Simulation summary

* wurtzite-derived Mg2PN3: DFT-HSE06 theoretical energy gap 5.13 eV; vs lab value: band gap 5.0 eV (powder, diffuse reflectance)
* NbMnNiAl (space group F-43m), constrained to the NbMnIrAl lattice: DFT-HSE06 theoretical energy gap 0.00 eV
* ordered In0.5Al0.5P0.5Sb0.5 (space group P-4m2): DFT-PBEsol theoretical energy gap 0.27 eV
* zircon-type lutetium vanadate, biaxially strained by +3% in the (001) plane: AM05 theoretical energy gap 3.01 eV; vs lab value: LuVO4 (I41/amd): optical gap 3.76 eV (at an unstated temperature, by optical absorption, on a single crystal)
* Ge4SO7 (space group R3): DFT-HSE06 theoretical energy gap 1.31 eV
* Ba2SrIn3Sn3H3 (space group R3): DFT-HSE06 theoretical energy gap 0.86 eV
* Mn2IrCo2PtAl2 (space group P-4m2): HSEsol theoretical energy gap 0.00 eV
* antimony(III) hydride (SbH3) (space group Ama2): vdW-DF-cx theoretical energy gap 2.59 eV
* Al4NAs3 (space group Amm2), under an applied pressure of 6 GPa: DFT-PBEsol theoretical energy gap 0.00 eV
* BaGa2HfO6 (space group P4/mmm): DFT-PBEsol theoretical energy gap 1.85 eV
* hexagonal β-CuCNS: DFT (LDA) theoretical energy gap 2.00 eV; vs lab value: band gap 3.6 eV
* ZrRuCuAl (space group F-43m): DFT (LDA) theoretical energy gap 0.00 eV